Compound, Symmetry, observed, Theory, Remark, Result
monoclinic K2Ag2IrO4, C2/m, -, r2SCAN, -, net magnetic moment 0.0 μB per atom
Ba2CdH6, Fm-3m, -, HSE06, -, calculated least direct gap 2.52 eV
α-rhombohedral B, -, volume 7.32 Å³/atom (diffraction), r2SCAN, -, volume 7 Å³ per atom
RbGeI3, Pm-3m, volume 43.07 Å³/atom (diffraction), r2SCAN, -, volume 41 Å³ per atom
hexagonal ZrPd2Zn, P63/mmc, -, r2SCAN, -, formation energy -0.7 eV per atom
hexagonal YCo2, P6/mmm, "YCo2 (amorphous): saturation moment per atom 1.07 μB (approximate, moment per Co atom)", r2SCAN, -, net magnetic moment 0.0 μB per atom
orthorhombic BaRh5SnGe2, Cmcm, -, r2SCAN, -, volume 19 Å³ per atom
LiZnGaP2, P-4m2, -, r²SCAN+rVV10, -, formation energy -0.5 eV per atom
triclinic V3O4, P-1, -, r²SCAN+U, -, net magnetic moment 0.0 μB per atom
Ba(SCN)Cl, P21/m, -, r2SCAN, -, density 3.25 g/cm³; energy above competing phases 80 meV/atom; cohesive energy 5.05 eV/atom
ZrS2, P63mc, -, PBE, -, net magnetic moment 0.0 μB per atom
cubic Ba2Ge, Fm-3m, -, r²SCAN+rVV10, -, density 4.58 g/cm³; energy above competing phases 54 meV/atom; cohesive energy 3.45 eV/atom
triclinic Ti3W2O11Cl2, P1, -, r²SCAN+rVV10, -, formation energy -2.7 eV per atom
monoclinic MgV2O4, P21/c, "MgV2O4 (tetragonally distorted spinel, I-4m2): ordered moment 0.47 μB (for V, neutron diffraction)", r²SCAN+U, -, largest atomic moment 1.48 μB; magnetisation 0.00 T; lead of parallel spins over the best other order -1 meV per magnetic atom
wurtzite MgS, P63mc, "MgS (cubic, Fm-3m): density 2.68 g/cm³ (theoretical density)", HSEsol, -, calculated least direct gap 4.44 eV; density 2.10 g/cm³
Hg3Xe, P63/mmc, -, HSE06+D3, -, calculated least direct gap 1.70 eV; density 7.77 g/cm³; energy above competing phases 238 meV/atom
tetragonal LaOF, -, -, DD-r²SCANH with spin-orbit coupling, -, excess of the least direct gap over the band gap by DD-r2SCANH 0.11 eV
orthorhombic Mo2MnB3, Cmcm, -, r2SCAN, -, volume 10 Å³ per atom
La3NS3, Pnma, -, r2SCAN, -, electronic permittivity by r2SCAN 6.40
TbCrB4, Cmmm, -, PBE, 4f moments left out, net magnetic moment 0.0 μB per atom
trigonal LiZr2OsCu2, P-3m1, -, r2SCAN, -, formation energy -0.2 eV per atom
La3Cu4ThO12, Im-3, -, r2SCAN, -, largest atomic moment 0.56 μB; magnetisation 0.00 T; size of the spin polarisation at Fermi level 0.0 %; lead of parallel spins over the best other order -37 meV per magnetic atom
orthorhombic Ag2MnSnSe4, Pmn21, -, r²SCAN+rVV10, -, net magnetic moment 0.0 μB per atom
orthorhombic Ba2CaPbH2, Cmcm, -, PBE, -, formation energy -0.5 eV per atom
LiSrAlF6, P-31c, -, PBE, -, net magnetic moment 0.0 μB per atom
monoclinic KFeS2, C2/c, band gap 0.35 eV, HSE06, -, band gap by HSE06 2.43 eV
CrO(AsO4), P4/n, -, r²SCAN+U, -, formation energy -1.5 eV per atom
hexagonal ThCo2, P6/mmm, -, r2SCAN, -, volume 19 Å³ per atom
TlMnF4, C2/c, -, r²SCAN+U, -, formation energy -2.6 eV per atom
hexagonal CaNp2B6, P6/mmm, -, r2SCAN, -, formation energy -0.3 eV per atom
Cd2SI2, P3m1, -, r²SCAN+D3, -, volume 32 Å³ per atom
orthorhombic LiVSiO4, Cmcm, -, r²SCAN+U, -, largest atomic moment 1.52 μB; magnetisation 0.00 T; lead of parallel spins over the best other order -42 meV per magnetic atom